First-principles data

orthorhombic Pt₂GeSi (Pmc2₁)
functional: PET-OMat-S (machine-learned potential)
volume: 16 Å³/atom

cubic FePb₂TeO₆ (Fm-3m)
functional: SevenNet-l3i5 (machine-learned potential)
volume: 14 Å³/atom

monoclinic SnGeSiO₆ (P2)
functional: DFT (PBE)
volume: 18 Å³/atom

trigonal Se (P3₁21)
functional: r²SCAN+D4
remark: doubtful: it relaxed to a cell whose proportions differ from the given one's by over 8%
shear modulus (Hill average): 10.23 GPa
Young's modulus (Hill average): 25.90 GPa
elastic constant C11: 19.36 GPa
elastic constant C12: 7.31 GPa
elastic constant C13: 18.92 GPa
lab value: shear modulus = 9.2 GPa (hexagonal, 300 K, Voigt-Reuss-Hill average of measured single-crystal constants), Young's modulus = 23.4 GPa (hexagonal, isotropic average of single-crystal elastic constants, ultrasonics), C11 = 18.7 GPa (hexagonal, single crystal, 300 K), C12 = 6.6 GPa (single crystal), C13 = 20.2 GPa (single crystal)